First-principles data

BaCr2F10 (space group Fmm2) by r²SCAN -> net magnetization 0.31 μB per atom
ordered Hf₀.₅Zr₀.₅S₂ (space group P-3m1), +3% equibiaxial strain in (0001) by HSE06 -> calculated minimum direct band gap 2.088 eV
PdAgCuBi intermetallic (space group P3m1) by RPBE -> mean density of states in a window of roughly ±0.2 eV centred on E_F 0.377 states/eV per atom
cubic BaZrO₃, starting from the Pm-3m structure by PBEsol -> ΔE_f -3.40 eV/atom; vs observed: formation enthalpy -1780 kJ/mol (cubic perovskite, powder, 298.15 K, emf third-law analysis combined with binary oxide data)
Fe₃Ni₅ intermetallic (space group Pmm2), +1% equibiaxial strain in (001) by MEAM (force field) -> energy difference ΔE with respect to the unstrained lattice 2.044 meV/atom, ⟨σ_∥⟩ (tension positive) 2.865 GPa
AgInPBr (space group P2/m), at 3 GPa by r²SCAN -> cell volume per atom 21.6 Å³ per atom
ordered Hf₀.₇₅Zr₀.₂₅O₂ (space group Pmm2), (100) in-plane biaxial strain of +1.6%, no out-of-plane cell relaxation by HSE06@PBE -> calculated minimum direct band gap 6.424 eV
rock-salt HfC, -2% equibiaxial strain in (001) by PET-OMat-S (machine-learned potential) -> min. optical phonon freq. at Γ (imag. as negative) 346.3 cm^-1